Computed values

| Crystal | Symmetry | Case | experiment | Method | Remark | Magnetic moment [μB/atom] |
|---|---|---|---|---|---|---|
| orthorhombic strontium cobalt tungsten oxide (Sr₄Co₆WO₁₆) | Fmm2 | - | - | r2SCAN | - | 0.00 |
| tetragonal intermetallic RhNi₄ | I4/mmm | - | - | HSE12s | - | 0.94 |
| orthorhombic intermetallic MnFe₄PdNi₂ | Pmmm | - | - | r2SCAN | - | 2.12 |
| hexagonal vanadium molybdenum telluride (V₂MoTe₆) | P6̄m2 | - | - | LDA | - | 0.18 |
| rhombohedral intermetallic Ta₃FeCo₇Sn | R3m | - | - | PBEsol | - | 0.37 |
| trigonal zirconium vanadium tin sulfide (ZrVSnS₆) | P3m1 | - | - | optPBE-vdW | - | 0.11 |
| cubic C₄H₁₂Br₄FeAs | F4̄3m | under 2 GPa pressure | - | r2SCAN+D3(BJ) | - | 0.23 |
| Sc2Ni9Ga | P4/mmm | -2.4% biaxial strain in the (001) plane | - | HSE06 | doubtful: the cells may be in different spin or electronic states, so their differences needn't come from the stated change | 0.23 |
| triclinic vanadium selenide (V₃Se₄) | P1̄ | +1.5% [001] uniaxial strain, lateral dimensions fixed | - | r2SCAN | - | 0.57 |
| trigonal barium nickel oxide (BaNiO₂) | P3₁21 | parallel spins | - | mBEEF | - | 0.50 |
| GdCdGa | P63/mmc | - | - | PBEsol+SOC | - | 2.45 |
| rhombohedral intermetallic Sr₈Ir₄CoPd₃ | R3m | - | - | PBEsol | - | 0.12 |
| orthorhombic strontium cobalt nitride (Sr₃CoN₃) | Cmcm | - | - | HSE06 | - | 0.00 |
| cubic ruthenium germanide (Ru₃Ge) | Pm3̄m | - | - | PBEsol | - | 0.14 |
| monoclinic rhodium manganese nickel selenide (RhMnNi₂Se₈) | C2/m | - | - | PBEsol | not the ground state | 0.23 |
| trigonal hafnium tantalum vanadium carbide (Hf₅TaVC₃) | P3m1 | under 1.5 GPa pressure | - | r2SCAN | - | 0.18 |
| orthorhombic WMoNb₂V₄Te₁₆ | Amm2 | - | - | BEEF-vdW | - | 0.16 |
| Co3CuNi4 | P4/mmm | on the lattice of Co3CuAl4 | - | PBEsol | - | 0.95 |
| monoclinic iron tin fluoride (Fe₇Sn₇F₃₄) | C2/m | at the lattice parameters of Fe₇Pb₇F₃₄ | - | LDA | - | 0.71 |
| 1T-chromium ditelluride | - | - | saturation moment per atom 0.7 μB (magnetisation) | HSE06 | - | 0.89 |
| monoclinic chromium titanium niobium nitride (Cr₂TiNbN₄) | Cm | - | - | r2SCAN | - | 0.00 |
| trigonal ruthenium cobalt lead oxide (RuCoPbO₆) | P312 | - | - | r2SCAN-L | - | 0.13 |
| tetragonal intermetallic CrPt₄Au₃ | I4/mmm | - | - | r2SCAN | - | 0.44 |
| rhombohedral cadmium iron oxide (CdFe₃O₄) | R3̄m | - | - | HISS | - | 0.00 |
| tetragonal intermetallic Sr₂CoPd₃Ga₄ | P4̄m2 | - | - | PBEsol | doubtful: it relaxed to a cell whose proportions differ from the given one's by over 8% | 0.01 |
| Mn3Pt2Fe3 | R-3m | at 3 GPa | - | r2SCAN | not the ground state | 2.57 |
| tetragonal CoCu₂Ca₂O₂S₂ | I4/mmm | at the lattice parameters of Sr₂Cu₂CoO₂S₂ | - | r2SCAN | - | 0.24 |
| tetragonal GaCrBr₂F | P4/mmm | magnetic moments reversed on every other (110) plane | - | TASK | - | 0.00 |
| orthorhombic intermetallic Zr₃Co₃Zn₂Hg | Amm2 | biaxially strained by -3% in the (001) plane | - | HSE06 | - | 0.37 |
| CrHf2NbN4 | C2/m | - | - | PBEsol | - | 0.24 |
| tetragonal Nb₂CoLaO₇Br | P4/mmm | - | - | HSEsol | - | 0.25 |
| orthorhombic uranium rhodium silicide (URh₂Si₂) | Fmmm | - | - | LDA | - | 0.00 |